{"compound": "In2MgS4", "space_group": "Imma", "method": "B3LYP", "bulk modulus [GPa]": 67}
{"compound": "huanzalaite (WMgO4)", "expt.": "a = 4.686, b = 5.674, c = 4.927 Å (powder XRD, on the paper's own axes)", "method": "HSEsol", "a-axis lattice constant [angstrom]": 4.661, "lattice parameter b [angstrom]": 5.635, "c [angstrom]": 4.886, "lattice parameter β [degrees]": 90.60}